Formula  Symmetry  observed  Functional  Result
HgTiO3  R-3  -  r2SCAN+U  theoretical minimum direct band gap 2.05 eV
CsBa3ON6F3  C2/m  -  DFT-HSE06  theoretical minimum direct band gap 4.10 eV
W3V2O14  R-3m  -  r2SCAN+D4  theoretical minimum direct band gap 1.58 eV
SnIrTa  P4_2/mmc  SnIrTa (F-43m): smallest direct gap 2.4 eV (powder, diffuse reflectance)  DFT-HSE06  theoretical minimum direct band gap 1.22 eV
MgSc2HfSe6  R3  -  DFT-HSE06  theoretical minimum direct band gap 2.23 eV; theoretical E_gap with SO coupling 1.84 eV
Sn2In3ScHg2S12  C2/m  -  DFT-HSE06  theoretical minimum direct band gap 1.93 eV
MgNb2O6 (magnesium niobate)  C2  MgNb2O6 (Pbcn): optical gap 4.2 eV (single crystal, 15 K, optical absorption edge)  DFT-PBEsol  theoretical minimum direct band gap 3.93 eV
CsLi4BaSrLaAl12N16  I-4  -  DFT-HSE06  theoretical minimum direct band gap 3.82 eV